Computed values

crystal; space group; case; observed; functional; result
zinc-blende BeSe; F-43m; -; band gap 4.0 eV; HSE06@PBE; computed band gap E_g 3.5 eV
B1 niobium(IV) carbide; -; +1.2% uniaxial deformation along [110]; unstrained NbC (Fm-3m): volume 11.16 Å³/atom (diffraction); PBEsol; atomic volume 11 Å³/atom
D022 TaAl3; I4/mmm; -; volume 15.75 Å³/atom (293 K, diffraction); PBEsol; atomic volume 16 Å³/atom
LiPtAl2; No. 225; -; volume 13.44 Å³/atom (diffraction); PET-OMAD-S (machine-learned potential); atomic volume 14 Å³/atom